DFT results

1. distorted 1T-NbTe₂: SCAN theoretical band gap 0.0 eV [experiment: band gap = 0 eV (a metal, no gap)]
2. rock-salt TiN [Fm-3m], +2% biaxial strain in the (111) plane: PET-MAD-S 1.6 (machine-learned potential) lowest optical phonon at the zone centre (negative if imaginary) 511.2 cm⁻¹
3. Ti₂AlN MAX phase, uniaxial strain ε = +1% along [11̄00]: r²SCAN volume 13 Å³ per atom
4. SiGe₅ [#115]: r²SCAN (remark: without LO-TO splitting) highest zone-center phonon frequency 403 cm⁻¹
5. Si₅C [#156], -1.6% biaxial strain parallel to (0001): Tersoff (force field) volume 16 Å³ per atom
6. TaAu₅ [#65]: r²SCAN volume 18 Å³ per atom
7. SrNi₂F₆ [#162]: HSE06 lowest optical phonon at the zone centre (negative if imaginary) 112.7 cm⁻¹
8. Zr₅Ir [#65]: r²SCAN density of states within about 0.2 eV of the Fermi level 1.363 states/eV per atom
9. V₄GaGe [#123], -1% biaxial strain parallel to (001): mBEEF density of states within about 0.2 eV of the Fermi level 0.664 states/eV per atom, energy relative to the unstrained cell 3.008 meV/atom, mean in-plane stress, positive in tension -4.398 GPa
10. BaSrHf2O6 [R3], +0.75% shear strain between [0001] and [11-20]: PBEsol static dielectric constant 14
11. LaTaO4 [Cmc21]: HSE06 theoretical band gap 5.1 eV
12. InGa4As2P3 [R3m], on the lattice of InAl4As2P3: r²SCAN mean distance to the nearest neighbour 2.409 Å, mean distance from the Ga site to its 4 nearest neighbours 2.427 Å
13. ZnHg₄SSeTe₃ [#8]: r²SCAN+D4 volume 30 Å³ per atom
14. ScAlN₂ [#115], +2% biaxial strain parallel to (001): SCAN energy relative to the unstrained cell 6.061 meV/atom, mean in-plane stress, positive in tension 3.426 GPa
15. 15R-ZnS, uniaxial strain ε = -4.5% along [11̄00]: PBEsol (remark: without LO-TO splitting) highest zone-center phonon frequency 345 cm⁻¹ [experiment: unstrained ZnS (F-43m): highest zone-centre phonon = 277 cm⁻¹ (Raman scattering at room temperature)]
16. CaGeO₃ perovskite [#62], uniaxial strain ε = -0.5% along [001]: rigid-ion Morse (force field) volume 10 Å³ per atom [experiment: unstrained CaGeO3 (Pnma): volume = 10.32 Å³/atom (diffraction)]
17. Pt₇Au [#225]: EAM (force field) lowest optical phonon at the zone centre (negative if imaginary) 61.47 cm⁻¹
18. Ba₃OS₂ [#164]: HSE06 theoretical band gap 3.1 eV
19. BaBi2O4 [C2/m], +1.2% biaxial strain in the (100) plane: r²SCAN+D3(BJ) (remark: without LO-TO splitting) highest zone-center phonon frequency 669 cm⁻¹
20. Cu₄Pt [#12]: r²SCAN resistivity at 300 K 3 μΩ cm
21. Na2SeI4 [I4/mmm]: PBEsol theoretical smallest direct gap 1.372 eV
22. beta-WP₂, -1% biaxial strain parallel to (001): HSE06 density of states within about 0.2 eV of the Fermi level 0.129 states/eV per atom, energy relative to the unstrained cell 4.184 meV/atom, mean in-plane stress, positive in tension -4.640 GPa
23. L12 ZrPt3 [Pm-3m]: optB88-vdW lowest optical phonon at the zone centre (negative if imaginary) 109.5 cm⁻¹
24. KSnH [Ama2], -3% biaxial strain in the (001) plane, other dimensions held: PET-OMAD-S (machine-learned potential) (remark: without LO-TO splitting) highest zone-center phonon frequency 1462 cm⁻¹
25. Ba2AuO4 [I4/mmm]: PBEsol resistivity at 300 K 43 μΩ cm
26. HfTiTe₄ [#119]: SCAN+rVV10 density of states within about 0.4 eV of the Fermi level 0.529 states/eV per atom
27. ZrTiPt₂Si₂ [#115]: LDA mean electron effective mass 0.48 electron masses
28. InAlPSb [#25]: HSE06 theoretical band gap 0.9 eV
29. La₂TeSeH₂ [#187]: HSE06 volume 21 Å³ per atom
30. Ba₂AuP [#225]: PBEsol elastic constant C44 21.98 GPa, Poisson's ratio (Hill average) 0.260, longitudinal speed of sound in a polycrystal 3.266 km/s, transverse speed of sound in a polycrystal 1.859 km/s, elastic Debye temperature 200.4 K
31. MgIn2Se4 [I-42m]: LDA (remark: doubtful) static dielectric constant 11
32. SrMgGaGe₂ [#119]: optB86b-vdW volume 23 Å³ per atom